Simulation summary

We ran HISS on a two-dimensional (2D) nanosheet of PbSnSe2 (lead tin selenide) and found that its calculated band gap is 1.2 eV.

We ran r²SCAN on the Ca-Co-Pb compound Ca2Co3Pb (R-3m) and found that its calculated band gap is 0.0 eV.

When the Sr-Ca-Ag-Mg compound SrCaAgMg (P-1) (SL with (m, n) = (2, 2)) is calculated with HSE06, the calculated band gap is 0.0 eV.

When CaCdO2 (P4/mmm) (1 + 1 superlattice) is calculated with GW (G₀W₀@r²SCAN), the calculated band gap is 1.6 eV. In experiments on Cd0.5Ca0.5O (alloy, Fm-3m), the optical gap is 2.83 eV.

When RuBC (Pmm2) (1 + 1 superlattice) is calculated with PBEsol, the calculated band gap is 0.0 eV.

We ran WC on germanium diselenide (GeSe2) (I-42d) and found that its calculated band gap is 1.6 eV. Measurements on GeSe2 (amorphous) find an optical gap of 2.2 eV (optical absorption).

When M'-YTaO4 (P2/c) is calculated with HSE06, the calculated band gap is 5.7 eV. Experimentally, it has an optical gap of 5.1 eV (at an unstated temperature, from absorption and luminescence, on a powder).

We ran HSE06 on Hf2ZrTaW4Si4 (Aem2) (SL with (m, n) = (2, 2)) and found that its calculated band gap is 0.0 eV.

We ran DD-r²SCANH on MoO3 (P63) and found that its calculated band gap is 4.1 eV. Experiment gives MoO3 (Pnma) an optical gap of 3.0 eV (optical absorption).

When MgSiSb2 (I-42d) is calculated with r²SCAN, the calculated band gap is 1.2 eV.

We ran r²SCAN on Zr2HfTiSi4 (zirconium hafnium titanium silicide) (Pm) (SL with (m, n) = (1, 1)) and found that its calculated band gap is 0.0 eV.

We ran HISS on TaPtSe3Te (P3m1) and found that its calculated band gap is 0.0 eV.